Computed values

At the GGA-PBEsol level, Cu2GePbP4 in #82 shows an average volume per atom of 20 Å³ per atom.

At the HISS level, CaIrGaSn in #36 (at 2 GPa) shows an average volume per atom of 20 Å³ per atom.

Experimentally, unstrained GaSe (P63mc) has a volume of 24.41 Å³/atom (diffraction). According to HSE06+D3, 4H-GaSe (+2.4% uniaxial strain along [1-100]) has an average volume per atom of 25 Å³ per atom.

At the MACE-MPA-0 (machine-learned potential) level, PbZrPI in #160 (remark: doubtful: it relaxed to a cell whose proportions differ from the given one's by over 8%) shows an average volume per atom of 32 Å³ per atom.

According to HSE, Cd3Mg2Se5 in Imm2 has an average volume per atom of 28 Å³ per atom.

According to Stillinger-Weber (force field), ordered Cd0.4Zn0.6Se0.6Te0.4 in #160 (at 2 GPa) has an average volume per atom of 26 Å³ per atom.

At the SevenNet-l3i5 (machine-learned potential) level, Na2Sc2As2O in I4/mmm shows an average volume per atom of 20 Å³ per atom.

At the LDA level, C2H4Sb4 in #9 (at 4.5 GPa) shows an average volume per atom of 15 Å³ per atom.

Measurements on V3Sn (Pm-3n) find a volume of 15.35 Å³/atom (diffraction). At the LDA level, A15 V3Sn shows an average volume per atom of 14 Å³ per atom.

As measured, Pt3In (Pm-3m) has a volume of 15.86 Å³/atom (diffraction). At the OFR2 level, Cu3Au-type Pt3In shows an average volume per atom of 16 Å³ per atom.

At the r²SCAN level, ordered MgS0.25Se0.5Te0.25 in #5 shows an average volume per atom of 27 Å³ per atom.

In experiments on EuPo (Fm-3m), the volume is 37.93 Å³/atom (diffraction). According to HSE, EuPo in Fm-3m has an average volume per atom of 39 Å³ per atom.

In the lab, SeO2 (P42/mbc) shows a volume of 14.65 Å³/atom (173 K, diffraction). At the BEEF-vdW level, SeO2 in #225 shows an average volume per atom of 11 Å³ per atom.

At the r²SCAN level, ordered Cs0.5Rb1.5PBr5 in #25 (at 1.5 GPa) shows an average volume per atom of 33 Å³ per atom.

At the HSE level, CsScS2 in #194 shows an average volume per atom of 26 Å³ per atom.

According to PET-OMAD-S (machine-learned potential), Sn13C in Imm2 has an average volume per atom of 31 Å³ per atom.

According to r²SCAN, HfRuGe in #62 (-0.5% biaxial strain in the (100) plane) has an average volume per atom of 16 Å³ per atom.

According to GGA-PBEsol, SrNbF6 in #225 (-2.4% uniaxial strain along [110]) has an average volume per atom of 21 Å³ per atom.

According to GFN1-xTB (tight binding), GaAl5P5N in #156 has an average volume per atom of 20 Å³ per atom.

At the SevenNet-l3i5 (machine-learned potential) level, Tl2AgSb in Amm2 (at 2 GPa) shows an average volume per atom of 28 Å³ per atom.

Experiment gives unstrained MoGe2 (Pnma) a volume of 15.65 Å³/atom (diffraction). According to r2SCAN0, MoGe2 in #180 (-1.5% biaxial strain in the (0001) plane) has an average volume per atom of 14 Å³ per atom.

At the GGA-PBEsol level, ordered Sr2Cu3Al0.5Ga0.5 in #42 shows an average volume per atom of 22 Å³ per atom.

At the PET-OMAD-S+D3(BJ) (machine-learned potential) level, ordered ZnS0.125Se0.25Te0.625 in #25 shows an average volume per atom of 24 Å³ per atom.

At the GGA-PBEsol level, AuCuZn4 in #12 shows an average volume per atom of 14 Å³ per atom.